Calculated properties

We ran OFR2 on La3CoSn (space group Pm-3m) (+0.8% biaxial strain in the (111) plane) and found that its atomic volume is 28.9 Å^3/atom.
When Mg<sub>5</sub>Pd (space group P4/mmm) is calculated with DFT (LDA), the atomic volume is 19.4 Å^3/atom.
We ran SCAN+rVV10 on anatase-type ZrO2 (space group I41/amd) and found that its calculated direct band gap is 4.678 eV. In experiments on ZrO2 (monoclinic, P21/c), the smallest direct gap is 5.3 eV (electron energy loss spectroscopy).
We ran SevenNet-0 (machine-learned potential) on TiPdCuAu (space group I-4m2) and found that its Hill shear modulus is 27.94 GPa, its Young's modulus (Voigt–Reuss–Hill average) is 79.50 GPa, its second-order elastic constant C<sub>11</sub> is 198.1 GPa, its second-order elastic constant C<sub>12</sub> is 173.2 GPa, its second-order elastic constant C<sub>13</sub> is 150.1 GPa and its second-order elastic constant C<sub>33</sub> is 206.2 GPa.